DFT results

According to r²SCAN, S3W (Pm-3m) ((111) in-plane biaxial strain of -2.4%) has a calculated energy gap of 0.0 eV. At the HSE06@PBE level, O5Ta2 (I4/mmm) shows a calculated energy gap of 3.5 eV. As measured, O5Ta2 (phase not stated) has a band gap of 4.0 eV (n-type). At the HSE06@PBE level, InAlN2 (P-6m2) (at 16 GPa) shows a calculated energy gap of 2.1 eV. Experimentally, Al0.5In0.5N (alloy, wurtzite, P63mc) has an optical gap of 2.56 eV (film, sputtered on sapphire, degenerate n-type 10^20-10^21 cm-3, Burstein-Moss shifted). According to HSE06@PBE, O2Sn (P6_422) has a calculated energy gap of 3.7 eV. When O2Sn (rutile, P42/mnm) is measured, the band gap is 3.8 eV (powder, UV-vis-NIR diffuse reflectance).